Calculated properties

compound	space group	system	functional	remark	magnetic moment [μB/atom]	expt.
ruthenium iridium cobalt silicide Ru4IrCoSi2	P-4m2, no. 115	-	DFT (PBEsol)	-	0.10	-
UPS	P4/nmm	-	DFT (PBEsol)	-	0.67	saturation moment per atom = 0.3433 μB (single crystal, 20 K, vibrating-sample magnetometry)
triiron boride (Fe3B)	Pnma, no. 62	+1.5% uniaxial strain along [001], other dimensions held	r2SCAN meta-GGA	-	1.72	-
calcium iron iridium germanide CaFeIrGe2	I-4m2, no. 119	-0.75% biaxial strain in the (100) plane	r2SCAN meta-GGA	-	0.54	-
thallium ruthenium chromium oxide TlRuCrO6	P-31m, no. 162	-	TM	-	0.15	-
Rh-Co-Pt compound Rh6CoPt	Cmmm, no. 65	-	HSE03	-	0.57	-
AgMnTiS4	Imma	+3% biaxial strain in the (001) plane, other dimensions held	HSE06 hybrid DFT	-	0.00	-
CsCl-type CoSi	Pm-3m	-	r2SCAN meta-GGA	-	0.46	-
Ru-Co-Pt-Cu compound Ru2CoPt4Cu	P4/mmm, no. 123	-	PBEsol+SOC	-	0.49	-
Mn-Pt compound MnPt7	Cmmm, no. 65	-0.75% biaxial strain in the (001) plane	r2SCAN meta-GGA	-	0.64	-
lanthanum iron palladium germanide La2FePdGe4	Amm2, no. 38	spins ferromagnetic	LAK	-	0.32	-
hafnium titanium bromide HfTiBr6	P-31m, no. 162	+3% biaxial strain in the (11-20) plane	r2SCAN+D3(BJ)	doubtful: the run may have ended in a false, metastable or unconverged electronic or spin state	0.14	-
C12H24MnN6O2S4	P2_1/c, no. 14	at 2 GPa	rVV10	-	0.10	-
magnesium copper oxide Mg7CuO8	P4/mmm, no. 123	-	HSE06 hybrid DFT	-	0.06	-
manganese iron selenide MnFeSe2	P-4m2, no. 115	+1.5% uniaxial strain along [001]	DFT-LDA	-	0.80	-
manganese ruthenium silicide MnRu5Si4	P4/mmm, no. 123	-	DFT-LDA	not the ground state	0.35	-
barium nickel silver oxide Ba4NiAgO8	Cmmm, no. 65	+1% uniaxial strain along [100]	r2SCAN meta-GGA	-	0.05	-
Fe-Ni-Zn compound FeNi9Zn2	P4/mmm, no. 123	at 7.5 GPa	r2SCAN meta-GGA	-	0.64	-
chromium vanadium molybdenum oxide CrV2MoO6	R3, no. 146	-1.6% biaxial strain in the (0001) plane	MS0	doubtful	0.01	-
strontium cobalt antimonide Sr2Co3Sb4	P-4m2, no. 115	-	HSE06 hybrid DFT	doubtful	0.56	-
potassium neptunium telluride KNp2Te6	Immm, no. 71	+3% biaxial strain in the (001) plane	DFT-LDA	doubtful: the k-mesh, or the interpolation on it, may be too coarse	0.70	-
Ta-Rh-Co-Zn compound TaRhCoZn	F-43m, no. 216	+3.6% biaxial strain in the (110) plane	TM	-	0.26	-
WIrCoCu	F-43m	-	WC	doubtful	0.26	-
Fe-Rh-Pd-Mn compound FeRhPdMn	I-4m2, no. 119	-	PBEsol+SOC	-	0.04	-
Mn-Ru-Pt-Ni compound MnRu2PtNi4	P4/mmm, no. 123	on the lattice of MnFe2PtNi4	DFT-LDA	-	0.15	-
Sc4RuCo	P4/mmm	-	optPBE-vdW	-	0.12	-
Mg2ZnCoF8	P-1	+2.25% shear strain between [100] and [001]	DFT (PBEsol)	-	0.25	-
MnIrCoGe	F-43m	-	MS0	-	1.25	-
Mg-Gd-Ag compound Mg2GdAg	I4/mmm, no. 139	-	HSE12s	-	0.00	-
zinc indium iron oxide Zn3InFeO6	R3m, no. 160	-	DFT-LDA	-	0.24	-
Mn-Rh-Ni compound MnRhNi6	Fmmm, no. 69	-	r2SCAN meta-GGA	-	1.10	-
LaCoGe	P4/nmm	-0.75% biaxial strain in the (001) plane	HSE06 hybrid DFT	-	0.17	-